Computed values

cubic thulium antimonide TmSb [Fm-3m] by r²SCAN+rVV10 -> volume 28 Å³ per atom; vs measured: volume 29.65 Å³/atom (diffraction)